Task: estimate the DFT (LDA) result for GaAlB2P4 in Pm (remark: doubtful).
Answer: electron effective mass 0.33 electron masses

Q: What does DFT (LDA) give for stannite-type Cu₂HgSiTe₄ (+3% isotropic strain within the (110) plane)?
A: The energy relative to the unstrained cell is 15.30 meV/atom and the mean in-plane stress, positive in tension is 2.952 GPa.

Task: estimate the MACE-MPA-0 (machine-learned potential) result for MoSi₂Ti₃ in Fmm2, no. 42.
Answer: volume 15.0 Å³ per atom

Task: estimate the DFT (LDA) result for Ag₄LaMg₂ in I4/mmm, no. 139.
Answer: formation energy -0.30 eV per atom

Q: What does DFT-HSE06 give for Ba2ZnO2Cl2 in C2/m?
A: The formation energy is -2.40 eV per atom.

Task: estimate the DFT-r2SCAN result for Al₂GaGeLa₂ in Amm2, no. 38.
Answer: volume 24.1 Å³ per atom

Task: estimate the DFT-PBEsol result for BeS in P42/mnm (+3% biaxial strain in the (001) plane).
Answer: computed smallest direct gap 3.918 eV

Q: What does r2SCAN+D3(BJ) give for Cl₂La₂SeTe in Pmm2, no. 25?
A: The density is 4.405 g/cm³, the mean distance to the nearest neighbour is 2.906 Å, the mean distance from Se to its 4 nearest neighbours is 3.081 Å and the mean distance from Te to its 4 nearest neighbours is 3.133 Å.

Task: estimate the DFT (LDA) result for PbTa2O6 in P4/mmm (remark: doubtful).
Answer: hole mass (harmonic mean over directions) 0.997 m_e

Task: estimate the DFT-PBEsol result for rock salt PbSe in Fm3̄m, no. 225 (+2.4% isotropic strain within the (110) plane).
Answer: volume 29.3 Å³ per atom
When unstrained PbSe (Fm-3m) is measured, the volume is 28.45 Å³/atom (120 K, diffraction).

Q: What does DFT-PBEsol give for Pt₅Ti in Cmmm, no. 65?
A: The lowest optical phonon at the zone centre (negative if imaginary) is 97.10 cm⁻¹.

Q: What does DFT-r2SCAN give for ordered Zr₀.₅Ti₀.₅CoCuIn in P4̄m2, no. 115?
A: The lowest optical phonon at the zone centre (negative if imaginary) is 66.80 cm⁻¹.